Computed values

Compound; Symmetry; System; experimental value; Method; Remark; Result
Ti₂CSn MAX phase; P6₃/mmc; -; -; r2SCAN meta-GGA; -; formation energy from the elements -0.8 eV atom⁻¹
rock-salt BaS; Fm-3m; biaxially strained by -0.5% in the (001) plane; -; DFT (PBEsol); -; "Poisson's ratio (Voigt–Reuss–Hill average) 0.269; vL (polycrystal) 4.336 km s⁻¹; transverse acoustic velocity vT in polycrystalline form 2.437 km s⁻¹; elastic-constant Debye temperature TD 255.2 K"
B1 SrS; -; biaxially strained by -1.5% in the (001) plane; -; DFT (PBEsol); -; "reciprocal of the direction-averaged inverse hole effective mass 0.492 m_e; Voigt–Reuss–Hill shear modulus 36.35 GPa; VRH Young's modulus 90.57 GPa; strain energy per atom 5.495 meV/atom; mean in-plane stress σ∥ (positive = tensile) -2.255 GPa"
BeMoO₄; F-43m; -; -; DFT (PBEsol); -; average volume per atom 20 Å³ per atom
L10 NiCu; -; -; -; EAM (force field); without LO-TO splitting; highest optical phonon frequency at Γ 302 cm-1
NiAl₅; P4/mmm; -; -; r2SCAN meta-GGA; -; average volume per atom 15 Å³ per atom
fluorite-type SrCl₂; Fm-3m; uniaxially strained by -4.5% along [111]; unstrained SrCl2 (Fm-3m): band gap = 7.5 eV (Cl K and L2); GW (G0W0@PBE); -; computed band gap 7.7 eV
alpha-Ga; -; applied [010]–[001] shear of +1.8%; -; DFT-LDA; -; "DOS within ~0.2 eV of EF 0.213 states/eV per atom; mean Fermi velocity ⟨vF⟩ 7.941 10⁵ m/s; strain energy per atom 0.850 meV/atom; shear stress σs 0.824 GPa"
TiNb₃; P4/mmm; -; -; r2SCAN meta-GGA; -; computed band gap 0.0 eV
cubic KTaO₃; -; (001)-plane biaxial strain: +2.4%, cell clamped out of plane; unstrained KTaO3 (Pm-3m): smallest direct gap = 4.15 eV (295 K, spectroscopic ellipsometry); PBE0@PBE; -; computed smallest direct gap 5.065 eV
HfTi3B8; P6/mmm; -; -; PET-OMAD-S (machine-learned potential); -; average volume per atom 9 Å³ per atom
B₆P; R-3m; -; a = 5.984, c = 11.85 Å (boron carbide type, 300 K, X-ray diffraction), density = 2.597 g/cm³ (boron carbide type, 300 K, X-ray); DFT (PBEsol); -; "cell parameter a 5.971 angstrom; unit-cell edge length c 11.79 angstrom; crystal density 2.622 g/cc; avg. NN distance rNN 1.762 angstrom"